Task: estimate the PBEsol result for Sc5Co4Pd (#123) (-2% biaxial strain parallel to (001)).
Answer: average volume per atom 15 Å³ per atom

Q: What does r2SCAN give for K2ScH5 (#123)?
A: The average volume per atom is 19 Å³ per atom.

Q: What does rev-vdW-DF2 give for CrSiS3 (R-3) (remark: not the ground state)?
A: The average volume per atom is 19 Å³ per atom.

Task: estimate the PBEsol result for In2Al2B3N7 (#44).
Answer: average volume per atom 9 Å³ per atom

Q: What does MACE-MPA-0 (machine-learned potential) give for Sn5C4O (#71) (-1.5% biaxial strain parallel to (001))?
A: The average volume per atom is 14 Å³ per atom.

Task: estimate the MACE-MPA-0 (machine-learned potential) result for Cu2ZnSiS2Se2 (#42).
Answer: average volume per atom 20 Å³ per atom

Q: What does PET-MAD-S 1.6 (machine-learned potential) give for Ta2Si (I4/mcm)?
A: The average volume per atom is 16 Å³ per atom.

Task: estimate the r2SCAN result for Hg2MgSTe2 (I-4m2) (-0.5% biaxial strain in the (110) plane).
Answer: average volume per atom 32 Å³ per atom

Q: What does PET-OMat-S (machine-learned potential) give for Zr4FeNi (#97)?
A: The average volume per atom is 19 Å³ per atom.

Q: What does PET-OMAD-S (machine-learned potential) give for alpha-V2O5 (Pmmn)?
A: The average volume per atom is 13 Å³ per atom.
Measurements on it find a volume of 12.91 Å³/atom (diffraction).

Task: estimate the PBEsol result for Cs2Cu2ZrTe4 (#21) (-1.5% biaxial strain parallel to (001)).
Answer: average volume per atom 31 Å³ per atom

Task: estimate the WC result for Pd3Ga (#221).
Answer: average volume per atom 14 Å³ per atom

Q: What does HSE06 give for La2Er2In2O (#139)?
A: The average volume per atom is 27 Å³ per atom.

Task: estimate the PET-MAD-S 1.6 (machine-learned potential) result for CaMgNiGa2 (#123) (under an applied pressure of 6 GPa).
Answer: average volume per atom 18 Å³ per atom

Q: What does r2SCAN give for FeSnNi6 (#123)?
A: The average volume per atom is 12 Å³ per atom.

Task: estimate the PET-MAD-S 1.6 (machine-learned potential) result for Sc2S2Se (#71).
Answer: average volume per atom 23 Å³ per atom

Task: estimate the WC result for AgAu2In (#36).
Answer: average volume per atom 18 Å³ per atom

Q: What does PBEsol give for CoIrSb2O8 (#2) (+1.5% biaxial strain parallel to (010))?
A: The average volume per atom is 11 Å³ per atom.

Task: estimate the PBEsol result for TaTiMoPd (P4mm).
Answer: average volume per atom 16 Å³ per atom

Task: estimate the vdW-DF3-opt2 result for ordered Zn0.6Hg0.4S0.2Te0.8 (#160).
Answer: average volume per atom 30 Å³ per atom

Task: estimate the PBEsol result for Pb3Mg3Se2Te4 (Cm).
Answer: average volume per atom 35 Å³ per atom

Task: estimate the PBEsol result for LaMnRuP2 (C2).
Answer: average volume per atom 16 Å³ per atom

Task: estimate the HSE06 result for CdGa4As4Se (#160).
Answer: average volume per atom 24 Å³ per atom

Task: estimate the r2SCAN result for BaSr3O8 (Fmmm).
Answer: average volume per atom 16 Å³ per atom

Task: estimate the r2SCAN+rVV10 result for HfPtS2Se2 (#8).
Answer: average volume per atom 22 Å³ per atom

Q: What does mBEEF give for scheelite-type BaWO4 (#88)?
A: The average volume per atom is 17 Å³ per atom.

Task: estimate the LDA result for CsSrSb (#194).
Answer: average volume per atom 36 Å³ per atom

Task: estimate the r2SCAN result for Ta9Cu (#65) (under an applied pressure of 1.5 GPa).
Answer: average volume per atom 17 Å³ per atom

Task: estimate the SevenNet-0+D3(BJ) (machine-learned potential) result for C12H32N2O9 (#5).
Answer: average volume per atom 8 Å³ per atom
Experimentally, it has a volume of 8.25 Å³/atom (120 K, diffraction).

Q: What does PBEsol give for Mg3Al2SiO8 (Cm) (-0.5% biaxial strain in the (010) plane)?
A: The average volume per atom is 10 Å³ per atom.

Q: What does r2SCAN give for BaAlAsPO8 (#156)?
A: The average volume per atom is 14 Å³ per atom.

Q: What does EAM (force field) give for FePd2Au (#166)?
A: The average volume per atom is 15 Å³ per atom.